Calculated properties

With HISS, we obtain for Ti1 W6 (#166) a density of states within about 0.4 eV of the Fermi level of 0.388 states/eV per atom.
With GGA-PBEsol, we obtain for a Ca_Sr center (13-fold site) in In2 N1 Sr4 (#141) (1 of 16 replaced) a density of states within about 0.4 eV of the Fermi level of 0.467 states/eV per atom.
Calculations on Sc2ZrCo3 (P4/mmm) with GGA-PBEsol yield a density of states within about 0.4 eV of the Fermi level of 0.657 states/eV per atom, a spin polarisation near the Fermi level of 11.07 % and a largest spin moment on one atom of 0.561 μB.
Calculations on tetragonal Fe2B with r²SCAN yield a density of states within about 0.4 eV of the Fermi level of 0.460 states/eV per atom, a spin polarisation near the Fermi level of -44.67 % and a largest spin moment on one atom of 2.491 μB. Experimentally, it has an ordered moment of 1.9 μB (tetragonal CuAl2-type, for Fe).
Calculations on a vanadium-on-tantalum substitution in O7 Sr3 Ta2 (#139) (1 of 4 replaced) with HSE yield a density of states within about 0.4 eV of the Fermi level of 0.099 states/eV per atom, a spin polarisation near the Fermi level of -16.54 %, a net spin moment of the cell of 3.166 μB and a largest spin moment on one atom of 2.212 μB.
Calculations on Al2 Pd5 U1 (#139) with r²SCAN yield a density of states within about 0.4 eV of the Fermi level of 0.505 states/eV per atom, a spin polarisation near the Fermi level of 55.42 % and a largest spin moment on one atom of 2.249 μB.
With OFR2, we obtain for Sc4S3 (Cmmm) a density of states within about 0.4 eV of the Fermi level of 0.552 states/eV per atom.
With DFT-LDA, we obtain for a v_In^{0} center (site 3 of 3) in Co1 In6 (#123) (28 atoms/cell) a density of states within about 0.4 eV of the Fermi level of 0.595 states/eV per atom.
Calculations on Si2 Ta1 (#151) with HSE yield a density of states within about 0.4 eV of the Fermi level of 0.247 states/eV per atom.
With GGA-PBEsol, we obtain for a v_Ga^{0} center in Ga1 Ni4 Sc1 (#216) (24 atoms/cell) a density of states within about 0.4 eV of the Fermi level of 0.788 states/eV per atom.
Calculations on a Pd_i^{0} center in Ga1 La1 Pd1 (#187) (36 atoms/cell) with GGA-PBEsol yield a density of states within about 0.4 eV of the Fermi level of 0.727 states/eV per atom.
Calculations on a Hg_Al center (next to 5 Al, 2 Rh and 2 Ti) in Al8 Cu1 Rh1 Ti2 (#123) (1 of 16 replaced) with optB86b-vdW yield a density of states within about 0.4 eV of the Fermi level of 0.535 states/eV per atom.